Calculated properties

[HSE06] tetragonal TiZrSi in I4/mmm, +1.2% biaxial strain in the (001) plane (remark: without LO-TO splitting): top zone-centre optical mode = 340 cm-1
[PET-OMAD-S (machine-learned potential)] rhombohedral AuBa2P in R-3m: elastic constant C44 = 21.79 GPa, Poisson's ratio (Hill) = 0.283, polycrystalline longitudinal sound velocity = 2.781 km s⁻¹, polycrystalline transverse sound velocity = 1.530 km s⁻¹, θ_D from elastic constants = 155.3 K
[rVV10] TiSnPtSe6 in P312: lowest Γ-point phonon frequency excluding acoustic modes (imaginary reported as negative) = -63.75 cm-1
[vdW-DF3-opt2] tetragonal AlY2InN4 in I-4: ΔH_f = -1.15 eV per atom
[r2SCAN+rVV10] cubic TaBaO3 in Pm-3m: ΔH_f = -3.22 eV per atom
[PBEsol] Mo2Co in I4/mcm, on the lattice of Ta2Co: (ρλ)_c = 8.296 10⁻¹⁶ Ω m²
[HISS] monoclinic Ga2Sc3N5 in C2/m: computed minimum direct band gap = 3.256 eV
[r2SCAN+D3(BJ)-ATM] HfZrTi2N4 in Pmmm: electronic density of states near the Fermi level (within about 0.2 eV) = 0.404 states/eV per atom
[OFR2] Z-phase CrTaN: ΔH_f = -0.90 eV per atom
[PBEsol] orthorhombic Li3H2F in Immm: low-frequency dielectric constant = 10.8
[r²SCAN] InGa3Al2N6 in Pmm2: bulk modulus B = 189 GPa
[HISS] wurtzite ZnO in P63mc (remark: without LO-TO splitting): top zone-centre optical mode = 576 cm-1 [measured: highest zone-centre phonon = 552 cm⁻¹ (the silent B1 mode, at 10 K, by inelastic neutron scattering, on a single crystal)]
[r²SCAN] cubic AlPt4Ba in F-43m: ΔH_f = -0.49 eV per atom
[revM11] MgInBr2Cl in P4/mmm, +2% uniaxial strain along [110] (remark: doubtful: the run may have ended in a false, metastable or unconverged electronic or spin state): computed minimum direct band gap = 8.163 eV
[PBEsol] hexagonal Au5Mn in P-62m, at 9 GPa: electronic density of states near the Fermi level (within about 0.2 eV) = 0.429 states/eV per atom, spin polarization near the Fermi level = -30.56 %, highest spin magnetic moment among all atomic sites = 3.973 μ_B
[r²SCAN] rhombohedral SnCaAg2Cl6 in R3: low-frequency dielectric constant = 13.8